ordered Zr₀.₅Ti₀.₅Si (P2₁/m) (2:2 superlattice) was studied in PET-OMat-S (machine-learned potential), where its volume equals 16.4 Å³ per atom.
WMoTi₂CN (Imm2) (1:1 superlattice) was studied in r2SCAN, where its volume equals 12.6 Å³ per atom.
Cr3Si-type HgZr₃ was studied in SevenNet-0 (machine-learned potential), where its volume equals 22.1 Å³ per atom. In experiments on HgZr3 (Pm-3n), the volume is 21.48 Å³/atom (diffraction).
SnHfCl₈ (P1̄) (2:2 superlattice) was studied in r2SCAN+D3(BJ), where its volume equals 26.8 Å³ per atom.
Within LAK, rock-salt ZrN is found to have a volume of 12.4 Å³ per atom. Measurements on ZrN (Fm-3m) find a volume of 11.99 Å³/atom (diffraction).
H₂CaCdO₂Cl₂ (P3m1) (3:3 superlattice) was studied in SevenNet-0 (machine-learned potential), where its volume equals 16.4 Å³ per atom.
Within MACE-MPA-0 (machine-learned potential), Ti4GaSn (P-3m1) (2 + 2 superlattice) is found to have a volume of 17.3 Å³ per atom.
Au₂PtPd (P6̄m2) (2:2 superlattice) was studied in LDA, where its volume equals 15.6 Å³ per atom.
Within MACE-MPA-0 (machine-learned potential), ordered Mg₀.₂₅Zn₀.₂₅Cd₀.₅O (Pm) (2:2 superlattice) is found to have a volume of 14.5 Å³ per atom.
Ga₃Al₃Sb₂As₄ (Pc) (2:2 superlattice) was studied in PET-OMAD-S (machine-learned potential), where its volume equals 24.8 Å³ per atom.
ordered Hg₀.₅Zn₀.₅Se₀.₅Te₀.₂₅S₀.₂₅ (P3m1) (1:1 superlattice) was studied in PET-OMat-S+D3(BJ) (machine-learned potential), where its volume equals 26.3 Å³ per atom.
Within SevenNet-l3i5+D3(BJ) (machine-learned potential), CdZnSeS (R3m) is found to have a volume of 23.8 Å³ per atom.
ordered Cd₀.₅Zn₀.₅Se₀.₅Te₀.₅ (R3m) was studied in Stillinger-Weber (force field), where its volume equals 28.1 Å³ per atom.
Within CHGNet 0.3.0 (machine-learned potential), Pd (Fm-3m) is found to have a volume of 15.4 Å³ per atom. Experimentally, it has a volume of 14.75 Å³/atom (diffraction).
Within PBEsol, CdSiN₂ (P3m1) is found to have a volume of 12.0 Å³ per atom.
Within MACE-MPA-0 (machine-learned potential), Ga₂Al₂N₂PAs (Pm) (3:3 superlattice) is found to have a volume of 16.0 Å³ per atom.
Within PBEsol, TlScSeS (P2₁/m) (2:2 superlattice) is found to have a volume of 23.6 Å³ per atom.
NiPtCoFe (Pmmm) was studied in PBEsol, where its volume equals 11.9 Å³ per atom.
ErAu (Cmcm) was studied in PBEsol, where its volume equals 23.3 Å³ per atom. Measurements on it find a volume of 22.59 Å³/atom (diffraction).
Sn₂Ni₇Si₂ (P3m1) (4:4 superlattice) was studied in PBE, where its volume equals 13.3 Å³ per atom.
orthorhombic SiS₂ was studied in optB88-vdW, where its volume equals 24.4 Å³ per atom. Experiment gives it a volume of 24.65 Å³/atom (diffraction).
ordered Cd₀.₅Hg₀.₅Se (P3m1) (4:4 superlattice) was studied in Stillinger-Weber (force field), where its volume equals 27.9 Å³ per atom.
Within PET-MAD-S 1.6 (machine-learned potential), In2AlNSb2 (I-4m2) is found to have a volume of 25.5 Å³ per atom.
Within PBE, fcc Sn is found to have a volume of 27.9 Å³ per atom. When Sn (I41/amd) is measured, the volume is 27.05 Å³/atom (diffraction).